Simulation summary

Q: What does r2SCAN+D3(BJ)-ATM give for Bi substituting for Ca in CaSnO3 (Pnma) (1 in 8)?
A: The computed widest gap in the density of states around E_F is 2.637 eV and the computed highest occupied to lowest unoccupied eigenvalue gap is 0.000 eV.
As measured, undoped CaSnO3 (Pnma) has an optical gap of 4.44 eV (at an unstated temperature).

Q: What does HISS give for neutral Va(Ba) in tetragonal Ba2CaCr2O6 (barium calcium chromium oxide) (I4/mmm, #139) (44-atom cell) (remark: doubtful)?
A: The computed widest gap in the density of states around E_F is 0.841 eV.

Task: estimate the HSE06+D3(BJ) result for Sn(Bi) in monoclinic bismuth selenoiodide (BiSeI) (P21/m, #11) (25% Sn).
Answer: computed widest gap in the density of states around E_F 0.903 eV and computed highest occupied to lowest unoccupied eigenvalue gap 0.000 eV
Experiment gives undoped BiSeI (Pnma) a band gap of 1.31 eV (single crystal, optical measurement).

Task: estimate the M11 result for neutral Cd(i) in orthorhombic ordered Cd0.6Zn0.4S (Imm2, #44) (30-atom cell) (remark: doubtful).
Answer: computed widest gap in the density of states around E_F 5.634 eV

Task: estimate the LDA result for P(C) (site 3 of 5) in monoclinic TiSi4C5 (Cm, #8) (4% P).
Answer: computed widest gap in the density of states around E_F 1.309 eV and computed highest occupied to lowest unoccupied eigenvalue gap 0.000 eV

Task: estimate the HSE result for AgAlO2 (Pna21).
Answer: computed widest gap in the density of states around E_F 2.398 eV and computed highest occupied to lowest unoccupied eigenvalue gap 2.398 eV
As measured, it has a band gap of 2.95 eV (orthorhombic β).

Task: estimate the LDA result for Nb(Y) in M'-yttrium tantalate (P2/c, #13) (1 in 4).
Answer: computed widest gap in the density of states around E_F 3.155 eV and computed highest occupied to lowest unoccupied eigenvalue gap 0.000 eV
In experiments on YTaO4 (P2/c), the optical gap is 5.1 eV (at an unstated temperature, from absorption and luminescence, on a powder).

Task: estimate the HSE result for monoclinic Ga4Al2N5P (Cm, #8).
Answer: computed widest gap in the density of states around E_F 0.988 eV and computed highest occupied to lowest unoccupied eigenvalue gap 0.988 eV

Task: estimate the HSE result for Al substituting for In (site 1 of 2) in Cu2HgIn2S5 (P1) (1 in 8).
Answer: computed widest gap in the density of states around E_F 0.864 eV and computed highest occupied to lowest unoccupied eigenvalue gap 0.864 eV

Q: What does r²SCAN give for Ni(Ga) in wolframite-type gallium tantalate (25% Ni)?
A: The computed widest gap in the density of states around E_F is 1.530 eV and the computed highest occupied to lowest unoccupied eigenvalue gap is 0.436 eV.
In the lab, undoped GaTaO4 (P2/c) shows a band gap of 4.61 eV (powder, diffuse reflectance).

Q: What does HISS give for Re(Hf) in tetragonal perovskite strontium hafnate (1 in 8)?
A: The computed widest gap in the density of states around E_F is 3.801 eV, the computed highest occupied to lowest unoccupied eigenvalue gap is 3.801 eV, the net spin magnetic moment per cell is 3 Bohr magnetons and the largest on-site spin moment is 1.802 Bohr magnetons.
Experiment gives undoped SrHfO3 (cubic perovskite, Pm-3m) a band gap of 6.1 eV.

Q: What does HSE give for rhombohedral TiVO3 (titanium vanadium oxide) (R3c, #161)?
A: The computed widest gap in the density of states around E_F is 1.037 eV, the computed highest occupied to lowest unoccupied eigenvalue gap is 1.037 eV and the largest on-site spin moment is 2.298 Bohr magnetons.